When CsRbLiBi [P21/m] is calculated with r²SCAN+D3(BJ)-ATM, the theoretical band gap is 1.01 eV.
We ran B1WC on ordered YSc$_{0.5}$In$_{0.5}$N$_{2}$ [No. 160] and found that its theoretical band gap is 1.83 eV.
We ran DFT-r2SCAN on ordered AlP$_{0.4}$As$_{0.4}$Sb$_{0.2}$ [No. 160] (at 3 gigapascals) and found that its theoretical band gap is 0.49 eV.
When Rh$_{3}$Pt [No. 25] is calculated with HSE12s, the theoretical band gap is 0.00 eV.
We ran MVS on Al2Se3 [Imm2] and found that its theoretical band gap is 2.35 eV. Experiment gives Al2Se3 (wurtzite, P63mc) a band gap of 3.1 eV (298 K).
When CuK$_{4}$RbO$_{2}$Te [No. 123] is calculated with DFT-r2SCAN, the theoretical band gap is 1.39 eV.
We ran DFT-r2SCAN on HfWSi [Ima2] and found that its theoretical band gap is 0.00 eV.
When GaNiIr$_{2}$ [No. 123] is calculated with PBEsol+DMFT, the theoretical band gap is 0.00 eV.
When PbSnZn$_{2}$Sb$_{4}$ [No. 82] is calculated with DFT-HSE06, the theoretical band gap is 0.00 eV.
We ran DFT-HSE06 on trigonal GST-147 (ε_[1$\bar{1}$00] = +2.4%, uniaxial) and found that its theoretical band gap is 0.39 eV. Experimentally, GeSb4Te7 (amorphous) has an optical gap of 0.5 eV (film, optical transmission).
When ZrTaSeTe3 [P3m1] (+1% biaxial strain in the (0001) plane) is calculated with DFT (LDA), the theoretical band gap is 0.00 eV.
We ran DFT-HSE06 on CuLa$_{2}$SbS$_{5}$ [No. 46] and found that its theoretical band gap is 2.47 eV. In the lab, it shows a band gap of 2.06 eV.
When Al$_{3}$Co$_{8}$C [No. 89] is calculated with DFT-r2SCAN, the theoretical band gap is 0.00 eV.
When La$_{2}$CP$_{3}$ [No. 44] is calculated with MS0, the theoretical band gap is 0.00 eV.
We ran HISS on Rb2Pd3Se4 [Fmmm] (on the lattice of Cs2Pd3Se4) and found that its theoretical band gap is 2.06 eV.
When gallium niobate (GaNbO$_{4}$) [No. 18] (constrained to the AlNbO$_{4}$ lattice) is calculated with revTPSS, the theoretical band gap is 2.30 eV.
We ran HSE12s on FrScTe2 [P63/mmc] and found that its theoretical band gap is 1.67 eV.
We ran DFT-HSE06 on Si$_{2}$Ge$_{3}$C [No. 44] (ε$_{biax}$ = +1% in the (001) plane) (remark: doubtful) and found that its theoretical band gap is 0.27 eV.
We ran HSE06+D3 on Br$_{2}$ICl [No. 12] (ε$_{biax}$ = +3% in the (001) plane) and found that its theoretical band gap is 2.26 eV.
We ran DFT-HSE06 on ordered HgS$_{0.75}$Te$_{0.125}$Se$_{0.125}$ [No. 6] and found that its theoretical band gap is 0.25 eV.
We ran r²SCAN+D3(BJ)-ATM on CsNa2ScP2O8 [P-3m1] and found that its theoretical band gap is 4.78 eV.
When ordered LaCo$_{2}$Sb$_{1.5}$As$_{0.5}$ [No. 38] is calculated with DFT-HSE06 (remark: doubtful: it relaxed to a cell whose proportions differ from the given one's by over 8%), the theoretical band gap is 0.00 eV.
When KAuI2 [C2/m] is calculated with DSH, the theoretical band gap is 6.07 eV.
When Sr3Zn3BiAs2H3 [R3] is calculated with mBEEF, the theoretical band gap is 1.19 eV.
We ran HSE12s on Ge$_{3}$Se$_{2}$Te [No. 11] and found that its theoretical band gap is 0.62 eV.
When LuBa$_{2}$AsO$_{6}$ [No. 225] is calculated with DFT-PBEsol (remark: doubtful: two programs disagree under PBEsol), the theoretical band gap is 3.07 eV.
We ran M11 on ordered In$_{0.5}$Al$_{0.5}$P [No. 160] (ε$_{biax}$ = +2% in the (11$\bar{2}$0) plane) and found that its theoretical band gap is 6.64 eV. Experiment gives In0.5Al0.5P (alloy, F-43m) a smallest direct gap of 2.69 eV (film, 5 K).
We ran AM05 on SnCuScMg [No. 216] and found that its theoretical band gap is 0.00 eV.
When PtNiTe$_{10}$ [No. 12] is calculated with DFT-PBEsol, the theoretical band gap is 0.00 eV.
We ran MS-B86bl on LaNb2Ru3 [P4/mmm] and found that its theoretical band gap is 0.00 eV.
We ran r²SCAN+SOC on W3Zn2CdGa6 [Fmmm] and found that its theoretical band gap is 0.00 eV.
When Hf$_{2}$ZrSSe$_{5}$ [No. 156] is calculated with DFT (LDA), the theoretical band gap is 0.31 eV.